{"compound": "MgPdNiIn", "space_group": "F-43m", "method": "SOGGA11", "heat of formation [eV per atom]": -0.44}
{"compound": "Co2AsPO8", "space_group": "P-1", "method": "r2SCAN+rVV10", "heat of formation [eV per atom]": -1.50}
{"compound": "LiIrS2", "space_group": "R-3m", "method": "HSE06", "heat of formation [eV per atom]": -0.85}
{"compound": "InSn", "space_group": "P4/mmm", "method": "RPA@r2SCAN", "heat of formation [eV per atom]": 0.07}
{"compound": "InGa5As6", "space_group": "P3m1", "method": "HSE06", "heat of formation [eV per atom]": -0.43}
{"compound": "MoRh", "space_group": "P4/mmm", "method": "optPBE-vdW", "heat of formation [eV per atom]": -0.19}
{"compound": "tetragonal BaTiO3", "space_group": "P4mm", "method": "SOGGA", "heat of formation [eV per atom]": -3.21, "experimental value": "formation enthalpy -1659.8 kJ/mol (298 K)"}
{"compound": "CaNiAlSi2", "space_group": "I-4m2", "method": "MACE-MPA-0 (machine-learned potential)", "heat of formation [eV per atom]": -0.53}
{"compound": "Ti6LiZn2Sn3", "space_group": "C2/m", "method": "rev-vdW-DF2", "remark": "doubtful: it includes the strain energy of another functional's geometry", "heat of formation [eV per atom]": -0.26}
{"compound": "LiTlGeF6", "space_group": "P312", "method": "r2SCAN+rVV10", "heat of formation [eV per atom]": -2.71}
{"compound": "AgCuMn2O4", "space_group": "P-6m2", "method": "HSE06", "remark": "not the ground state", "heat of formation [eV per atom]": -1.20}
{"compound": "cubic MgSiO3 perovskite", "method": "RPA@r2SCAN", "heat of formation [eV per atom]": -2.67, "experimental value": "MgSiO3 (enstatite, Pbca): formation enthalpy -1545.1 kJ/mol (298 K)"}
{"compound": "CoCuAg8", "space_group": "Cmmm", "method": "PET-OMat-S (machine-learned potential)", "remark": "not the ground state", "heat of formation [eV per atom]": 0.14}
{"compound": "Ag4O3", "space_group": "I41/amd", "method": "r2SCAN", "heat of formation [eV per atom]": -0.13}
{"compound": "ordered Al0.25Sc0.25In0.5N", "space_group": "R-3m", "method": "WC", "remark": "doubtful: it includes the strain energy of another functional's geometry", "heat of formation [eV per atom]": -0.68}
{"compound": "Ta3RuCd2", "space_group": "P4/mmm", "method": "LDA", "heat of formation [eV per atom]": 0.10}
{"compound": "ScTaN2O", "space_group": "Pmc21", "method": "AM05", "heat of formation [eV per atom]": -2.02}
{"compound": "Ti3Al", "space_group": "P63/mmc", "method": "MS2", "remark": "doubtful: it includes the strain energy of another functional's geometry", "heat of formation [eV per atom]": -0.28, "experimental value": "formation enthalpy -100 kJ/mol, or -0.26 eV/atom"}
{"compound": "TiTa2C2", "space_group": "Immm", "method": "SevenNet-0 (machine-learned potential)", "heat of formation [eV per atom]": -0.70}
{"compound": "ZnReO3", "space_group": "R-3", "method": "HSE06", "heat of formation [eV per atom]": -1.30}
{"compound": "TaGe2", "space_group": "Fddd", "method": "optB88-vdW", "heat of formation [eV per atom]": -0.02}
{"compound": "YInTe2", "space_group": "R-3m", "method": "SCAN", "remark": "doubtful: it includes the strain energy of another functional's geometry", "heat of formation [eV per atom]": -1.09}
{"compound": "BeCd3Te3Se", "space_group": "R3m", "method": "PET-OMAD-S (machine-learned potential)", "heat of formation [eV per atom]": -0.40}
{"compound": "AlIn3N2PAs", "space_group": "Cm", "method": "PET-OMat-S (machine-learned potential)", "heat of formation [eV per atom]": -0.12}
{"compound": "SrFe2F6", "space_group": "P-31m", "method": "PBEsol", "heat of formation [eV per atom]": -2.51}
{"compound": "Sr4GeTe5", "space_group": "I4/mmm", "method": "optB86b-vdW", "remark": "doubtful: it includes the strain energy of another functional's geometry", "heat of formation [eV per atom]": -1.41}
{"compound": "Hf2Au3Zn", "space_group": "P4mm", "method": "r2SCAN+D3(BJ)", "heat of formation [eV per atom]": -0.40}
{"compound": "LaAuZnAs2", "space_group": "P3m1", "method": "AM05", "heat of formation [eV per atom]": -0.62}
{"compound": "BaSr2Tl3Sn3H3", "space_group": "R3", "method": "PBEsol+D3(BJ)", "heat of formation [eV per atom]": -0.38}
{"compound": "InPt2Si2", "space_group": "C2/m", "method": "PBEsol", "heat of formation [eV per atom]": -0.54}
{"compound": "MgCu4Zn2Ga", "space_group": "P4/mmm", "method": "r2SCAN+SOC", "heat of formation [eV per atom]": -0.10}
{"compound": "PtNi2Si2", "space_group": "P4/mbm", "method": "MACE-MPA-0 (machine-learned potential)", "heat of formation [eV per atom]": -0.49}